Simulation summary

crystal	symmetry	case	theory	remark	volume [A^3/atom]	measured
Mo1 N2 Ti1 Zr2	No. 38	-	PET-OMat-S (machine-learned potential)	-	14.2	-
C2H4S2	No. 33	-	r2SCAN+D3(BJ)	-	13.7	-
Al3 As5 Ga4 P2	No. 44	-	DFT (PBEsol)	-	22.0	-
K4NaLiB2P4	Cm	-	SevenNet-l3i5 (machine-learned potential)	-	26.5	-
Ge2 Sc7 Te2	No. 44	-0.75% uniaxial strain along [001]	DFT (r2SCAN)	-	22.4	-
C10H20MgO12	No. 2	at 1.5 GPa	r2SCAN+D3(BJ)	-	7.8	C10H20MgO12 (P-1) at ambient pressure: volume = 8.84 Å³/atom (296 K, diffraction)
As2 Cd2 Sr1	No. 164	-	DFT (r2SCAN)	-	25.9	-
CsRbAg2Br6	I-4m2	-	DFT (PBEsol)	doubtful: the k-mesh, or the interpolation on it, may be too coarse	30.2	-
VCrO2	R-3m	spins parallel	DFT (PBEsol)	-	10.1	-
FeB2	P6/mmm	-	WC	-	7.2	volume = 8.12 Å³/atom (diffraction)
Ag6 Cu1	No. 148	-	vdW-DF3-opt1	-	16.2	-
ZrTiO4	Pmmm	-1.2% uniaxial strain along [010]	DFT (r2SCAN)	-	11.6	-
SiPH6F	R3m	-	PET-OMat-S+D3(BJ) (machine-learned potential)	-	13.9	-
Ta5Mo	P-3m1	-	BEEF-vdW	-	17.9	-
RbTiPO5	Pna21	at 5 GPa	DFT (PBEsol)	-	13.2	RbTiPO5 (Pna21) at ambient pressure: volume = 13.91 Å³/atom (293 K, diffraction)
Ni1 Pd2 Si8 Ti5	No. 6	-	DFT (r2SCAN)	-	14.4	-
Cd3 Hg3 Se2 Te4	No. 8	-	DFT (PBEsol)	-	32.2	-
Ir5 Ni1	No. 65	-	DFT (PBEsol)	-	13.6	-
Cr2CdC	Cm	spins up-up-down	DFT (r2SCAN)	doubtful	13.0	-
Al1 B1 P1 Sb1	No. 115	-	DFT (PBEsol)	-	19.0	-
Pt3 V2	No. 71	+1.5% biaxial strain in the (100) plane	MEAM (force field)	-	14.5	-
In3Ga2N2Sb3	C2	-	DFT (PBEsol)	-	23.1	-
Fe4 Ta1 Zn1	No. 216	-	SOGGA11	-	13.1	-
RhSn2	Fm-3m	-	hybrid DFT (HSE06)	-	21.0	RhSn2 (I4/mcm): volume = 19.37 Å³/atom (diffraction)
Nb3 Ta2 Ti2	No. 166	-	HISS	-	17.7	-
C2 N1 Ti3	No. 71	-	PET-OMAD-S (machine-learned potential)	-	9.7	-
Pb2 Si13 Sn1	No. 111	-1.2% biaxial strain in the (001) plane	DFT (PBEsol)	-	22.5	-
Cr2 O8 Pb1 Sr1	No. 119	-	PET-OMAD-S (machine-learned potential)	-	15.4	-
WFe4	I4/m	-	DFT (PBEsol)	doubtful	11.1	-
As1 Bi2 P1 Sc4	No. 74	C2/m order with 62% unlike pairs	PET-MAD-S 1.6 (machine-learned potential)	-	23.1	-
Rh3Ir5	I-4m2	-	DFT (PBEsol)	-	13.8	-
Ba1 Ge2 Pt1	No. 166	-	DFT (PBEsol)	-	23.0	-